Nb3CrC4 in Pm-3m, -1% biaxial strain parallel to (001) | MS1 | magnetization M: 0.3 μB per atom
KIBr2 in R-3m | DFT (LDA) | c44: -1.22 GPa
AuAg2In in Pmmm | TPSS | mean density of states in a window of roughly ±0.2 eV centred on EF: 0.283 states/eV per atom | Fermi velocity averaged over the Fermi surface: 12.25 10⁵ m/s
HfTiVN3 in P3m1, -0.8% biaxial strain parallel to (0001) | DFT-HSE06 | mean density of states in a window of roughly ±0.2 eV centred on EF: 0.379 states/eV per atom | strain energy: 1.714 meV per atom | average in-plane stress (σxx + σyy)/2 (tensile > 0): -2.666 GPa
Rh3Sn in I4/mmm, -3% biaxial strain parallel to (100) | DFT-HSE06 | mean density of states in a window of roughly ±0.2 eV centred on EF: 0.785 states/eV per atom | Fermi velocity averaged over the Fermi surface: 3.322 10⁵ m/s | strain energy: 32.62 meV per atom | average in-plane stress (σxx + σyy)/2 (tensile > 0): -12.32 GPa
Sc2PbTiO6 in R3, +1.2% biaxial strain parallel to (0001) | DD-r2SCANH | calculated band gap: 4.2 eV
Ir2In2B in Immm, at 3 gigapascals | WC | mean density of states in a window of roughly ±0.2 eV centred on EF: 0.318 states/eV per atom
ScAgSe2 in P2/m | PET-OMat-S (machine-learned potential) | bulk modulus: 50 GPa
Sr2LiSi in Amm2, in the unit cell of Sr2CuSi | DFT-r2SCAN | electron-phonon coupling constant λ: 0.553 | electron mean free path at 300 K: 2.760 nm
Ag2ZnSiSe2S2 in Pc | DFT (LDA) (remark: doubtful: it includes the strain energy of another functional's geometry) | ΔHf: -0.4 eV atom⁻¹
AgCuAl in I4mm | PET-OMAD-S (machine-learned potential) | lowest zone-centre optic mode frequency (negative when imaginary): 145.0 cm⁻¹
ordered Mg0.25Hg0.5Zn0.25S in P3m1 | MS-PBEl (remark: doubtful: it includes the strain energy of another functional's geometry) | ΔHf: -0.6 eV atom⁻¹
ordered Cd0.5Zn0.5Te in Pmc21 | DFT-HSE06 | maximum zone-centre vibrational frequency of the computational cell: 175.1 cm⁻¹
YAgZn2 in Fm-3m | DFT-PBEsol | VRH Poisson's ratio: 0.338 | longitudinal wave velocity of the polycrystalline aggregate: 4.114 km s⁻¹ | transverse elastic wave velocity in the polycrystal: 2.034 km s⁻¹ | Debye characteristic temperature from elastic data: 260.6 K
In4NP3 in Amm2 | HLE17 | calculated band gap: 0.0 eV
Ba2Zn2SiPb in P-6m2 | PET-OMat-S (machine-learned potential) (remark: without LO-TO splitting) | highest-frequency Γ mode without LO–TO splitting: 199 cm⁻¹
La6Cu3Ni in Amm2, -0.5% uniaxial strain along [010] | DFT-r2SCAN | cell length a: 5.154 Å | b-axis length: 5.120 Å | cell parameter along the c axis: 20.25 Å | density: 6.729 g/cm³ | average nearest-neighbor distance ⟨dNN⟩: 3.063 Å | shortest Ni nearest-neighbour distance: 3.026 Å
CsK2Bi in Fm-3m, in the unit cell of CsK2Sb | DFT-HSE06 | calculated lowest direct band-gap energy E_dir: 1.129 eV
Ba2ZnO3 in Immm | BEEF-vdW | V/N: 18 Å3/atom [observed: Ba2ZnO3 (C2/c): volume = 17.36 Å³/atom (diffraction)]
RbLiWO4 in I-4 | PET-OMat-S (machine-learned potential) | lowest zone-centre optic mode frequency (negative when imaginary): 60.51 cm⁻¹
VMoNbS6 in Cm, -1% biaxial strain parallel to (001) | DFT-r2SCAN | mean density of states in a window of roughly ±0.2 eV centred on EF: 0.281 states/eV per atom
Ta3Nb2CN4 in P-6m2 | DFT-r2SCAN | mean density of states in a window of roughly ±0.2 eV centred on EF: 0.283 states/eV per atom
Rh3Al5 in P-6m2 | DFT-PBEsol (remark: doubtful) | mean density of states in a window of roughly ±0.2 eV centred on EF: 0.534 states/eV per atom
Hf2WPd in P4/mmm, +4.5% [110] uniaxial strain, lateral dimensions fixed | LDA+SOC | mean density of states in a window of roughly ±0.2 eV centred on EF: 0.743 states/eV per atom | Fermi velocity averaged over the Fermi surface: 3.664 10⁵ m/s